First-principles data

[r2SCAN] Na5AuBrCl3 (Cm): V/N = 23.6 A^3/atom
[PBEsol] AuCu5Sn6 (R-3), As-for-Sn substitution, substitution level 1/12: D(E) averaged from about 0.4 eV below to about 0.4 eV above E_F = 0.343 states/eV per atom
[HISS] Li5CuO4 (C2/m), neutral Li-on-Cu antisite, supercell of 40 atoms: calculated ε(lowest unoccupied) − ε(highest occupied) = 2.790 eV, total magnetization of the cell = 2 μ_B, maximum site-projected spin moment = 0.467 μ_B
[HSE06] Zr2PdH2, (100)-cut slab, thickness ≈ 8 Å: calculated band gap = 0.00 eV
[Stillinger-Weber (force field)] ordered Cd0.2Hg0.8Te (I-4m2) (remark: without LO-TO splitting): highest optical phonon frequency at Γ = 193 1/cm; vs lab value: Cd0.2Hg0.8Te (alloy, F-43m): highest zone-centre phonon 152 cm⁻¹ (film, 300 K, far-infrared reflectivity)
[r2SCAN] TaMo (P4mm): D(E) averaged from about 0.2 eV below to about 0.2 eV above E_F = 0.666 states/eV per atom
[HSE06] CaPt2AuO6 (C2/m), N substituting for O (3-fold site), 1 in 18 (remark: doubtful: it includes the strain energy of another functional's geometry): substitution energy = 1.82 eV
[LDA] ordered FeGe0.5Si0.5 (P4/mmm), Al-for-Si substitution, substitution level 1/8 (remark: doubtful: it includes the strain energy of another functional's geometry): substitution energy = -0.15 eV
[BLYP] Ti2Nb3N5 (C2/m), (010) surface, 6.5 Å film: E_vac − E_F = 2.38 eV
[r2SCAN] TiNb5Co4Ni2 (Imm2): V/N = 13.8 A^3/atom
[MS0] GaBP2 (P3m1), Si-for-B substitution (site 2 of 2), substitution level 1/8 (remark: doubtful: it includes the strain energy of another functional's geometry): substitution energy = 0.78 eV
[HISS] SrCa2Au3(110) surface (P4/mmm), d_slab = 10.3 Å: E_vac − E_F = 2.71 eV
[r2SCAN] ordered Ta0.5Nb0.5W(110) surface (P4/mmm), d_slab = 11.3 Å: E_vac − E_F = 4.76 eV
[PET-OMat-S (machine-learned potential)] Ti6CoCu (I4/mmm): elastic constant C44 = 73.51 GPa, Poisson's ratio ν_H in the Hill approximation = 0.325, polycrystalline longitudinal sound velocity = 5.732 km/s, transverse sound velocity v_t of the polycrystalline aggregate = 2.916 km/s, Debye temperature derived from elastic moduli = 390.9 K
[HSE06] YPt2Ga (P63/mmc) (remark: doubtful: it includes the strain energy of another functional's geometry): E_form = -1.22 eV/atom
[MEAM (force field)] Pt2Cu(001) surface (I4/mmm), d_slab = 5.6 Å: surface energy σ = 2.09 J/m^2
[PBEsol] inverse perovskite Ti3InN, Si-for-Ti substitution, substitution level 1/24 (remark: doubtful: the moment doesn't fit the electron count, so bands are partly filled on this k-mesh): calculated ε(lowest unoccupied) − ε(highest occupied) = 0.000 eV
[SevenNet-0 (machine-learned potential)] SrRh6As4 (P-6m2), Sb-for-As substitution (9-fold site), substitution level 1/12: substitution energy = 0.16 eV
[optB86b-vdW] WMoSi2 (P4mm), (110) surface, 13.4 Å film: D(E) averaged from about 0.2 eV below to about 0.2 eV above E_F = 0.465 states/eV per atom
[PBEsol] Ba2MnN4 (Fmmm) (remark: doubtful: two programs disagree under PBEsol): magnetic moment per atom = 0.04 μ_B/atom
[r2SCAN] ScPt2Si (Cmcm): D(E) averaged from about 0.4 eV below to about 0.4 eV above E_F = 0.278 states/eV per atom, isotropic shear modulus μ (Hill approximation) = 79.11 GPa, polycrystalline Young's modulus (Hill) = 208.2 GPa, Poisson's ratio ν_H in the Hill approximation = 0.316, polycrystalline longitudinal sound velocity = 4.928 km/s, transverse sound velocity v_t of the polycrystalline aggregate = 2.555 km/s
[HISS] ilmenite-type ZnTiO3(10-11) surface (R-3), d_slab = 4.2 Å: calculated band gap = 5.51 eV; vs lab value: bulk ZnTiO3 (R-3): band gap 3.1 eV
[r2SCAN] MgO (Ibam), P-for-O substitution (site 2 of 3), substitution level 1/24 (remark: doubtful: differences from other cells or methods may come from unequal k-meshes, smearings or other settings): maximum site-projected spin moment = 0.430 μ_B
[PBEsol] AuCu (Pmma), neutral Au-on-Cu antisite, supercell of 32 atoms, under copper-rich conditions: formation enthalpy = 0.45 eV